Computed values

tetragonal YTiRh2 (space group P4/mmm, tetragonal) by vdW-DF-cx -> density of states within about 0.2 eV of the Fermi level 0.855 states/eV per atom, mean Fermi velocity 3.039 10⁵ m/s
beta-mercury(II) sulfide, -0.5% [001] uniaxial strain by optPBE-vdW (remark: without LO-TO splitting) -> top optical phonon 151 cm-1; vs experiment: HgS (F-43m): highest zone-centre phonon 177 cm⁻¹ (film, optical spectra)
orthorhombic MoTi3C2Si2 (space group Pmm2, orthorhombic) by PBEsol -> density of states within about 0.2 eV of the Fermi level 0.528 states/eV per atom
paramontroseite vanadium(IV) oxide, +2% biaxial strain parallel to (001) by PBEsol -> density of states within about 0.4 eV of the Fermi level 0.557 states/eV per atom, spin polarisation near the Fermi level 89.52 %, largest spin moment on one atom 0.854 μB, energy relative to the unstrained cell 5.676 meV/atom, mean in-plane stress, positive in tension 4.247 GPa
hexagonal Ti6Si2P (space group P-62m, hexagonal) by PET-OMat-S (machine-learned potential) -> elastic constant C44 97.38 GPa, Poisson's ratio (Hill average) 0.255, longitudinal speed of sound in a polycrystal 7.657 km/s, transverse speed of sound in a polycrystal 4.392 km/s, elastic Debye temperature 583.9 K
monoclinic ordered Mg0.75Zn0.25Se (space group Cm, monoclinic) by PBEsol -> mean electron mass 0.16 m_e
orthorhombic ZrGeO4 (zirconium orthogermanate) (space group Cmmm, orthorhombic), -1.5% biaxial strain parallel to (001) by GAM -> lowest optical phonon at the zone centre (negative if imaginary) 126.5 cm⁻¹, mean electronic relative permittivity 4.854, long-wavelength refractive index (mean over directions) 2.203
trigonal Mo3S5Se (space group P3m1, trigonal) by HSE06+D3(BJ) -> calculated smallest direct gap 1.787 eV, hole mass (harmonic mean over directions) 0.690 m_e
trigonal ZrTaSnS6 (space group P3m1, trigonal) by HSE06+D3(BJ) (remark: without LO-TO splitting) -> top optical phonon 396 cm-1
rhombohedral CaReF6 (space group R-3, rhombohedral), -2% biaxial strain parallel to (11-20) by PET-OMat-S (machine-learned potential) -> energy relative to the unstrained cell 1.740 meV/atom, mean in-plane stress, positive in tension -0.661 GPa
cubic AlVO4 (aluminium orthovanadate) (space group F-43m, cubic), +2% biaxial strain parallel to (001) by PBEsol -> calculated band gap 3.23 eV
In2Te (space group Cmcm), -2% biaxial strain in the (100) plane by r2SCAN -> lowest optical phonon at the zone centre (negative if imaginary) 28.70 cm⁻¹
orthorhombic VPd (space group Pmma, orthorhombic), +1.5% [100] uniaxial strain by MEAM (force field) -> lowest optical phonon at the zone centre (negative if imaginary) 106.7 cm⁻¹
In4AlAs2Sb3 (space group Imm2) by PBEsol -> volume 30.8 Å³/atom
monoclinic SbN (antimony mononitride) (space group C2/m, monoclinic) by rev-vdW-DF2 -> density 3.535 g/cm³, mean distance to the nearest neighbour 1.992 Å, lattice constant a 7.085 Å, lattice constant b 4.101 Å, β of the conventional cell 109.5 °, mean distance from the Sb site to its 3 nearest neighbours 2.878 Å
monoclinic Gd3Rb2TlS6 (space group C2/m, monoclinic) by LDA+U -> calculated band gap 1.88 eV
TlO (space group I4/mmm), on the lattice of InO by r2SCAN -> mean distance to the nearest neighbour 2.232 Å, mean distance from the Tl site to its 4 nearest neighbours 2.232 Å
tetragonal Rb2PoCl6 (space group I4/m, tetragonal) by SG4 -> mean electron mass 0.88 m_e
monoclinic K3AgAu2Cl6 (space group C2/m, monoclinic) by r2SCAN -> volume 37.3 Å³/atom
KRb3Br3ClF4 (space group Amm2) by PBEsol -> shear modulus (Hill average) 8.16 GPa, Young's modulus (Hill average) 21.70 GPa, highest zone-centre vibration of the computed cell 348.8 cm⁻¹, energy of mixing from KRb3Cl4F4 and KRb3Br4F4 in the Amm2 structure -0.308 meV/atom, Poisson's ratio (Hill average) 0.330, longitudinal speed of sound in a polycrystal 3.011 km/s
YTiIrZn (space group F-43m) by LAK -> density of states within about 0.2 eV of the Fermi level 0.577 states/eV per atom, mean Fermi velocity 2.933 10⁵ m/s
cubic Sr2Rh (space group Fm-3m, cubic) by LDA -> energy of formation -0.12 eV/atom
tetragonal WRh5Al4 (space group P4/mmm, tetragonal) by SevenNet-l3i5 (machine-learned potential) -> volume 13.9 Å³/atom
hexagonal VIr3 (space group P63/mmc, hexagonal) by optB88-vdW -> energy of formation -0.51 eV/atom
orthorhombic BaCaSiBi (space group Pmmm, orthorhombic) by HSE06 -> bulk modulus 36 GPa
monoclinic KRbLaYTe4 (space group P2/m, monoclinic), -1.6% biaxial strain parallel to (001) by PBEsol -> energy relative to the unstrained cell 3.220 meV/atom, mean in-plane stress, positive in tension -0.885 GPa
triclinic Te5Se (space group P1, triclinic) by LDA -> energy of formation 0.00 eV/atom
trigonal Hg2ZnSSe2 (space group P3m1, trigonal) by PBEsol -> bulk modulus 56 GPa
tetragonal AgGa5Te8 (space group P-42m, tetragonal) by r²SCAN+rVV10 -> calculated band gap 0.55 eV
cubic Ti3Rh (space group Pm-3m, cubic) by PET-OMat-S (machine-learned potential) -> energy of formation -0.30 eV/atom
rhombohedral ordered In0.8Ga0.2P0.4As0.6 (space group R3m, rhombohedral) by PET-OMat-S (machine-learned potential) -> elastic constant C44 25.06 GPa, Poisson's ratio (Hill average) 0.269, Vickers hardness (empirical estimate) 4.323 GPa, longitudinal speed of sound in a polycrystal 4.266 km/s, transverse speed of sound in a polycrystal 2.399 km/s, elastic Debye temperature 264.2 K
rhombohedral HgPb3S3Se (space group R3m, rhombohedral) by HSE06 -> calculated smallest direct gap 1.057 eV